Calculated properties

CuNa5O2S [P4/mmm] by HSE06 hybrid DFT => high-frequency dielectric constant 3.02, n 1.74, birefringence 0.009, below-gap reflectance 0.072, electronic part of the polarisability (αel) 15.9 Å³ per formula unit
Br2O5Sb4 [P21/c] by r2SCAN meta-GGA => high-frequency dielectric constant 4.96, ionic contribution to the dielectric constant 21.5, n 2.23, birefringence 0.118, below-gap reflectance 0.145, electronic part of the polarisability (αel) 31.7 Å³ per formula unit
kaliochalcite (Cu2H3KO10S2) by HSE06 hybrid DFT => high-frequency dielectric constant 2.75, n 1.66, birefringence 0.091, below-gap reflectance 0.061, electronic part of the polarisability (αel) 16.7 Å³ per formula unit
La2Ni2O5 [P42/m] by r2SCAN+U => high-frequency dielectric constant 5.59, ionic contribution to the dielectric constant 9.89, n 2.36, birefringence 0.250, below-gap reflectance 0.165, electronic part of the polarisability (αel) 17.1 Å³ per formula unit
barium pyroborate [P21/c] by HSE06 hybrid DFT => high-frequency dielectric constant 2.75, n 1.66, birefringence 0.085, below-gap reflectance 0.061, electronic part of the polarisability (αel) 12.6 Å³ per formula unit
Ba3Mo2O8 [C2] by r2SCAN+U and HSE06 => high-frequency dielectric constant 3.75, ionic contribution to the dielectric constant 15.9, n 1.94, birefringence 0.018, below-gap reflectance 0.102, electronic part of the polarisability (αel) 25.1 Å³ per formula unit
neodymium aluminum borate [R32] by HSE06 hybrid DFT => high-frequency dielectric constant 3.05, n 1.75, birefringence 0.074, below-gap reflectance 0.074, electronic part of the polarisability (αel) 17.9 Å³ per formula unit [lab value: refractive index 1.79 (huntite, in the basal plane)]
GeKLi3O4 [P-1] by HSE06 hybrid DFT => high-frequency dielectric constant 2.69, n 1.64, birefringence 0.008, below-gap reflectance 0.059, electronic part of the polarisability (αel) 8.80 Å³ per formula unit
magnesium alanate [P-3m1] by HSE06 hybrid DFT => high-frequency dielectric constant 2.88, n 1.70, birefringence 0.038, below-gap reflectance 0.067, electronic part of the polarisability (αel) 12.3 Å³ per formula unit
AgO2Y [R-3m] by HSE06 hybrid DFT => high-frequency dielectric constant 4.19, n 2.05, birefringence 0.049, below-gap reflectance 0.118, electronic part of the polarisability (αel) 8.11 Å³ per formula unit
AgNiCrF6 [P-31c] by r2SCAN+U and HSE06 => high-frequency dielectric constant 2.41, ionic contribution to the dielectric constant 2.78, n 1.55, birefringence 0.051, below-gap reflectance 0.047, electronic part of the polarisability (αel) 9.31 Å³ per formula unit
indium phosphide by r2SCAN and r2SCAN+rVV10 => high-frequency dielectric constant 9.62, ionic contribution to the dielectric constant 2.89, n 3.10, birefringence 0.000, below-gap reflectance 0.263, electronic part of the polarisability (αel) 9.03 Å³ per formula unit [lab value: electronic permittivity 9.6 (cubic), refractive index 3.549 (at 619.9 nm, spectroscopic ellipsometry)]
Cd4SeTe3 [Pmm2] by r2SCAN and r2SCAN+rVV10 => high-frequency dielectric constant 7.32, ionic contribution to the dielectric constant 3.14, n 2.71, birefringence 0.006, below-gap reflectance 0.212, electronic part of the polarisability (αel) 42.7 Å³ per formula unit
CaGa2GeO6 [C2/c] by r2SCAN meta-GGA (remark: has imaginary modes) => high-frequency dielectric constant 3.20, n 1.79, birefringence 0.033, below-gap reflectance 0.080, electronic part of the polarisability (αel) 13.1 Å³ per formula unit, highest polar LO phonon frequency 871 cm⁻¹
molybdenum oxytetrafluoride [P21/c] by r2SCAN and r2SCAN+rVV10 => high-frequency dielectric constant 2.46, ionic contribution to the dielectric constant 2.10, n 1.57, birefringence 0.029, below-gap reflectance 0.049, electronic part of the polarisability (αel) 6.59 Å³ per formula unit
Ba2S6ScTa [P21/c] by r2SCAN meta-GGA => high-frequency dielectric constant 9.10, ionic contribution to the dielectric constant 85.3, n 3.02, birefringence 0.025, below-gap reflectance 0.252, electronic part of the polarisability (αel) 41.8 Å³ per formula unit
BaF5Mn [P212121] by r2SCAN+U and HSE06 => high-frequency dielectric constant 2.45, ionic contribution to the dielectric constant 6.37, n 1.57, birefringence 0.030, below-gap reflectance 0.049, electronic part of the polarisability (αel) 7.76 Å³ per formula unit
GeInS3 [P-31m] by r2SCAN and r2SCAN+rVV10 => high-frequency dielectric constant 6.58, ionic contribution to the dielectric constant 5.18, n 2.57, birefringence 0.540, below-gap reflectance 0.193, electronic part of the polarisability (αel) 17.5 Å³ per formula unit
BaSr4Te5 [I4/mmm] by HSE06 hybrid DFT => high-frequency dielectric constant 5.31, n 2.30, birefringence 0.002, below-gap reflectance 0.156, electronic part of the polarisability (αel) 54.0 Å³ per formula unit
LaCuTeS [P21/c] by r2SCAN meta-GGA => high-frequency dielectric constant 10.7, ionic contribution to the dielectric constant 11.3, n 3.27, birefringence 0.215, below-gap reflectance 0.283, electronic part of the polarisability (αel) 17.3 Å³ per formula unit
Ba3Cs2Cu2S10Sb2 [C2/m] by r2SCAN and r2SCAN+rVV10 => high-frequency dielectric constant 5.61, ionic contribution to the dielectric constant 6.32, n 2.37, birefringence 0.310, below-gap reflectance 0.165, electronic part of the polarisability (αel) 72.2 Å³ per formula unit
rock-salt silver bromide [Fm-3m] by r2SCAN meta-GGA => high-frequency dielectric constant 5.23, ionic contribution to the dielectric constant 7.19, n 2.29, birefringence 0.000, below-gap reflectance 0.153, electronic part of the polarisability (αel) 6.76 Å³ per formula unit [lab value: electronic permittivity 4.62 (298 K), refractive index 2.253 (at 589.3 nm)]
Bi2SSr4 [Cmce] by r2SCAN and r2SCAN+rVV10 => high-frequency dielectric constant 8.33, n 2.89, birefringence 0.107, below-gap reflectance 0.236, electronic part of the polarisability (αel) 44.4 Å³ per formula unit, highest polar LO phonon frequency 322 cm⁻¹
BiCuOSe2Sr [P21/m] by HSE06 hybrid DFT => high-frequency dielectric constant 8.28, n 2.88, birefringence 0.842, below-gap reflectance 0.235, electronic part of the polarisability (αel) 22.2 Å³ per formula unit